Calculated properties

1. t-LaO4V: r2SCAN volume 15 Å3/atom [measured: LaO4V (P21/c): volume = 13.91 Å³/atom (diffraction)]
2. wurtzite CdSe (space group P6_3mc): HSE06 volume 29 Å3/atom [measured: volume = 28.05 Å³/atom (diffraction)]
3. Cu2PdSn2 (space group P-6m2): SOGGA volume 17 Å3/atom
4. AuLaOS (space group Cmme): LDA volume 18 Å3/atom
5. CrIrTa2 (space group P4/mmm): SevenNet-0 (machine-learned potential) volume 16 Å3/atom
6. TiNb2Au9 (space group P-3m1): r2SCAN+D3(BJ)-ATM volume 18 Å3/atom
7. AlNb6V (space group Pm-3): r2SCAN+D3(BJ)+SOC volume 17 Å3/atom
8. CdGa2O4 (space group P-42m): LDA volume 14 Å3/atom
9. Au2Cd3 (space group P-3m1): PET-OMat-S (machine-learned potential) volume 22 Å3/atom
10. Ca2Pd3Sb (space group R-3m): MACE-MPA-0 (machine-learned potential) volume 21 Å3/atom
11. GaO (space group Imm2), -1% uniaxial strain along [010]: LDA volume 15 Å3/atom
12. BLaN2 (space group R-3m), -1.5% biaxial strain in the (10-10) plane: PET-MAD-S 1.6 (machine-learned potential) volume 16 Å3/atom [measured: unstrained BLaN2 (P-1): volume = 12.64 Å³/atom (diffraction)]
13. Zn4SSe3 (space group Cm): PBEsol volume 22 Å3/atom
14. Cr7Ge (space group Pm-3): r2SCAN volume 12 Å3/atom
15. Ta8MnMo (space group P-1), at 10 GPa: TM volume 16 Å3/atom
16. Mg3MnSe2Te2 (space group R3m): r2SCAN (remark: not the ground state) volume 30 Å3/atom
17. V3Ta2WC6 (space group P4mm): HSE12 volume 10 Å3/atom
18. AlMgMn (space group Pmmm): r2SCAN (remark: doubtful) volume 20 Å3/atom
19. AgInSe3Sr (space group Cmcm): PBEsol volume 24 Å3/atom
20. BGa3N3P (space group P3m1): TM (remark: doubtful: the cell isn't fully relaxed) volume 12 Å3/atom
21. zincblende MgTe, +1% uniaxial strain along [110]: r2SCAN volume 34 Å3/atom [measured: unstrained MgTe (P63mc): volume = 32.42 Å³/atom (diffraction)]
22. ordered In0.2Al0.8As0.8Sb0.2 (space group I-4m2): LAK volume 26 Å3/atom
23. AlB2Mn2 MAB phase (space group Cmmm): PBEsol volume 9 Å3/atom [measured: volume = 9.35 Å³/atom (diffraction)]
24. MgHfN2 (space group I41/amd): WC volume 11 Å3/atom